Simulation summary

Q: What does GGA-PBE give for zircon terbium vanadate?
A: The lattice parameter a is 7.246 angstrom, the lattice constant c is 6.345 angstrom, the mass density is 5.459 g/cm³, the ⟨dNN⟩ is 1.828 angstrom and the mean nearest-neighbour (NN) distance of terbium for a coordination number of 8 is 2.404 angstrom.
As measured, it has a = 7.166, c = 6.317 Å (zircon, powder x-ray diffraction).

Q: What does PBE+D3(BJ) give for a substitutional Rh impurity at the Pd site in palladium disulfide in Pbca (1 in 8)?
A: The lattice parameter a is 5.851 angstrom, the b-axis lattice constant is 5.836 angstrom, the lattice constant c is 5.879 angstrom, the doped-site bond distance d_avg, averaged over the 4 nearest neighbours is 2.401 angstrom and the volume change per atom is -8.121 %.

Task: estimate the GGA-PBEsol result for D022 niobium trialuminide in I4/mmm.
Answer: lattice parameter a 3.823 angstrom and lattice constant c 8.569 angstrom
In the lab, it shows a = 3.841, c = 8.609 Å (D0_22).

Task: estimate the r²SCAN result for a substitutional Hf impurity at the Nb site in NbTaC in P3m1 (1 in 9).
Answer: lattice parameter a 3.128 angstrom, lattice constant c 4.981 angstrom, doped-site bond distance d_avg, averaged over the 3 nearest neighbours 2.254 angstrom and volume change per atom 0.663 %

Task: estimate the GGA-PBEsol result for Zn substituting for Ga in GaIn3N4 in P-43m (1 in 4).
Answer: lattice parameter a 4.861 angstrom, doped-site bond distance d_avg, averaged over the 4 nearest neighbours 2.043 angstrom and volume change per atom 0.318 %

Q: What does GGA-PBE give for a substitutional Pb impurity at the Sc site in scandia in R-3c (25% Pb)?
A: The lattice parameter a is 5.527 angstrom, the lattice constant c is 14.64 angstrom, the doped-site bond distance d_avg, averaged over the 6 nearest neighbours is 2.429 angstrom and the volume change per atom is 8.605 %.

Q: What does r²SCAN give for a substitutional Hg impurity at the Ga site in SnGaCu₆ in P-6m2 (1 in 6)?
A: The lattice parameter a is 5.355 angstrom, the lattice constant c is 4.263 angstrom, the doped-site bond distance d_avg, averaged over the 12 nearest neighbours is 2.741 angstrom and the volume change per atom is 0.953 %.

Task: estimate the GGA-PBE result for PbSi₅C₆ in P3m1.
Answer: lattice parameter a 3.193 angstrom and lattice constant c 15.87 angstrom

Q: What does GGA-PBEsol give for a nanosheet of BiSbTe₃?
A: The lattice parameter a is 4.292 angstrom, the b-axis lattice constant is 23.82 angstrom and the thickness d from the bottommost to the topmost atom is 3.878 angstrom.

Q: What does r²SCAN give for a substitutional P impurity at the C site (3-fold site) in SnSi₂CGe₂ in P1 (1 in 6)?
A: The lattice parameter a is 3.851 angstrom, the b-axis lattice constant is 7.638 angstrom, the lattice constant c is 8.497 angstrom, the doped-site bond distance d_avg, averaged over the 3 nearest neighbours is 2.448 angstrom and the volume change per atom is 2.817 %.

Task: estimate the PBE+D3(BJ) result for Hf substituting for Zr in ZrBr3 in P63/mcm (1 in 6).
Answer: lattice parameter a 6.725 angstrom, lattice constant c 6.176 angstrom, doped-site bond distance d_avg, averaged over the 6 nearest neighbours 2.663 angstrom and volume change per atom -0.186 %

Task: estimate the GGA-PBEsol result for tetragonal strontium hafnate.
Answer: lattice parameter a 5.708 angstrom and lattice constant c 8.250 angstrom

Q: What does GGA-PBEsol give for a substitutional Co impurity at the Cu site in CuNi in P-6m2 (5.56% Co)?
A: The lattice parameter a is 2.471 angstrom, the lattice constant c is 4.083 angstrom, the doped-site bond distance d_avg, averaged over the 12 nearest neighbours is 2.468 angstrom and the volume change per atom is -0.059 %.

Q: What does GGA-PBEsol give for Ag₂KSbTe₄ in I-42m?
A: The lattice parameter a is 7.294 angstrom, the lattice constant c is 10.50 angstrom, the mass density is 5.274 g/cm³, the ⟨dNN⟩ is 2.836 angstrom and the min. internuclear distance is 2.745 angstrom.

Q: What does GGA-PBEsol give for a substitutional Pb impurity at the In site in AlInO₃ in R3c (1 in 8)?
A: The lattice parameter a is 5.176 angstrom, the lattice constant c is 13.32 angstrom, the doped-site bond distance d_avg, averaged over the 6 nearest neighbours is 2.336 angstrom and the volume change per atom is 0.883 %.

Q: What does PBE+D3(BJ) give for a substitutional Hg impurity at the Au site (4-fold site) in beta-gold monoselenide (1 in 16)?
A: The lattice parameter a is 7.620 angstrom, the b-axis lattice constant is 3.780 angstrom, the lattice constant c is 6.558 angstrom, the doped-site bond distance d_avg, averaged over the 4 nearest neighbours is 2.708 angstrom and the volume change per atom is -0.355 %.